Computed values

crystal, symmetry, theory, remark, result, measured
CaO9P3, "C2221, #20", DFT-r2SCAN, -, gap slope with pressure -15.5 meV/GPa; computed gap slope with log volume 0.79 eV; computed least direct gap slope with log volume 0.76 eV; log moment slope with log volume 0.08; hydrostatic bulk modulus 51.0 GPa, -
cadmium oxide (CdO), "P42/mnm, #136", DFT-r2SCAN, -, gap slope with pressure 13.6 meV/GPa; computed gap slope with log volume -1.08 eV; computed least direct gap slope with log volume -1.08 eV; hydrostatic bulk modulus 79.4 GPa, CdO (Fm-3m): bulk modulus = 140 GPa
CdMg2O4Zn, "I-42m, #121", DFT-r2SCAN, -, gap slope with pressure 16.6 meV/GPa; computed gap slope with log volume -2.09 eV; computed least direct gap slope with log volume -2.09 eV; hydrostatic bulk modulus 125 GPa, -
Ruddlesden–Popper Al2Dy2O7Sr, -, DFT-r2SCAN, 4f levels left out, gap slope with pressure -1.0 meV/GPa; computed gap slope with log volume 0.20 eV; computed least direct gap slope with log volume 1.13 eV; hydrostatic bulk modulus 193 GPa, "bulk modulus = 188 GPa (polycrystal, sound velocity)"
matlockite-type barium fluorochloride, -, DFT-r2SCAN, -, gap slope with pressure -28.5 meV/GPa; computed gap slope with log volume 1.33 eV; computed least direct gap slope with log volume 1.33 eV; hydrostatic bulk modulus 46.7 GPa, bulk modulus = 62 GPa
C16H24CoKO10, "R3, #146", r2SCAN+rVV10, -, gap slope with pressure -2.7 meV/GPa; computed gap slope with log volume 0.03 eV; hydrostatic bulk modulus 11.5 GPa, -
BiMg2O6P, "Pnma, #62", DFT-r2SCAN, -, gap slope with pressure 20.3 meV/GPa; computed gap slope with log volume -1.93 eV; computed least direct gap slope with log volume -1.96 eV; hydrostatic bulk modulus 94.7 GPa, -
HfMnO6Sr2, "I4/m, #87", r2SCAN+U, -, gap slope with pressure 42.6 meV/GPa; computed gap slope with log volume -7.68 eV; computed least direct gap slope with log volume -7.68 eV; log moment slope with log volume 0.45; hydrostatic bulk modulus 180 GPa, -
β-copper tetraborate, -, DFT-r2SCAN, -, gap slope with pressure 3.7 meV/GPa; computed gap slope with log volume -0.79 eV; computed least direct gap slope with log volume -0.12 eV; log moment slope with log volume -0.02; hydrostatic bulk modulus 215 GPa, -
Ag3NaO2, "Ibam, #72", DFT-r2SCAN, -, gap slope with pressure 8.1 meV/GPa; computed gap slope with log volume -0.55 eV; computed least direct gap slope with log volume -0.55 eV; hydrostatic bulk modulus 67.7 GPa, -
Ag3NSeO3, R3c, DFT-r2SCAN, -, gap slope with pressure -14.1 meV/GPa; computed gap slope with log volume 0.76 eV; computed least direct gap slope with log volume 1.16 eV; hydrostatic bulk modulus 53.9 GPa, -
Bi2S2Te, "R3m, #160", r2SCAN+rVV10, -, gap slope with pressure -148 meV/GPa; computed gap slope with log volume 4.63 eV; computed least direct gap slope with log volume 4.63 eV; hydrostatic bulk modulus 31.2 GPa, -
As4Hf3Ni3, "I-43d, #220", DFT-r2SCAN, -, gap slope with pressure 5.3 meV/GPa; computed gap slope with log volume -0.83 eV; computed least direct gap slope with log volume -1.74 eV; hydrostatic bulk modulus 156 GPa, -
AuI4KO12, "C2, #5", DFT-r2SCAN, -, gap slope with pressure 10.3 meV/GPa; computed gap slope with log volume -0.22 eV; computed least direct gap slope with log volume -0.44 eV; hydrostatic bulk modulus 20.9 GPa, -
Br6K2Rb3Tl, "C2/m, #12", r2SCAN+rVV10, -, gap slope with pressure -28.2 meV/GPa; computed gap slope with log volume 0.49 eV; computed least direct gap slope with log volume 0.49 eV; hydrostatic bulk modulus 17.3 GPa, -
Ca2O6ScTa, "P21/c, #14", DFT-r2SCAN, -, gap slope with pressure 10.9 meV/GPa; computed gap slope with log volume -1.84 eV; computed least direct gap slope with log volume -1.84 eV; hydrostatic bulk modulus 169 GPa, -
CrVAsO6, P42nm, r2SCAN+U, -, gap slope with pressure -3.5 meV/GPa; computed gap slope with log volume 0.87 eV; computed least direct gap slope with log volume 0.87 eV; log moment slope with log volume 0.29; hydrostatic bulk modulus 248 GPa, -
AsCoSb, "P21/c, #14", DFT-r2SCAN, -, gap slope with pressure 6.1 meV/GPa; computed gap slope with log volume -0.75 eV; computed least direct gap slope with log volume -0.03 eV; hydrostatic bulk modulus 123 GPa, -
AgCrSrTe3, "P21/m, #11", r2SCAN+rVV10, -, gap slope with pressure -9.3 meV/GPa; computed gap slope with log volume 0.37 eV; computed least direct gap slope with log volume 0.39 eV; log moment slope with log volume 0.37; hydrostatic bulk modulus 39.4 GPa, -
F6PdRb2, "Fm-3m, #225", DFT-r2SCAN, -, gap slope with pressure -26.5 meV/GPa; computed gap slope with log volume 0.53 eV; computed least direct gap slope with log volume 0.53 eV; hydrostatic bulk modulus 20.0 GPa, -
Hf2N2S, P-3m1, DFT-r2SCAN, -, gap slope with pressure 0.7 meV/GPa; computed gap slope with log volume -0.13 eV; computed least direct gap slope with log volume -0.90 eV; hydrostatic bulk modulus 177 GPa, -
Br3I2Tl5, "C2/m, #12", r2SCAN+rVV10, -, gap slope with pressure -144 meV/GPa; computed gap slope with log volume 2.56 eV; computed least direct gap slope with log volume 2.72 eV; hydrostatic bulk modulus 17.8 GPa, -
Cr2S3Se, "P3m1, #156", r2SCAN+rVV10, -, gap slope with pressure 6.0 meV/GPa; computed gap slope with log volume -0.19 eV; computed least direct gap slope with log volume -0.85 eV; log moment slope with log volume 0.79; hydrostatic bulk modulus 31.3 GPa, -
Li2ZnBr4, Pnma, DFT-r2SCAN, -, gap slope with pressure 21.0 meV/GPa; computed gap slope with log volume -0.43 eV; computed least direct gap slope with log volume -0.43 eV; hydrostatic bulk modulus 20.6 GPa, -